## tetragonal Zn₃P₂S₈ (P-4n2)
optB86b-vdW results
lattice constant a: 7.749 Å
lattice constant c: 9.140 Å
experimental value: a = 7.823, c = 9.053 Å (diffraction)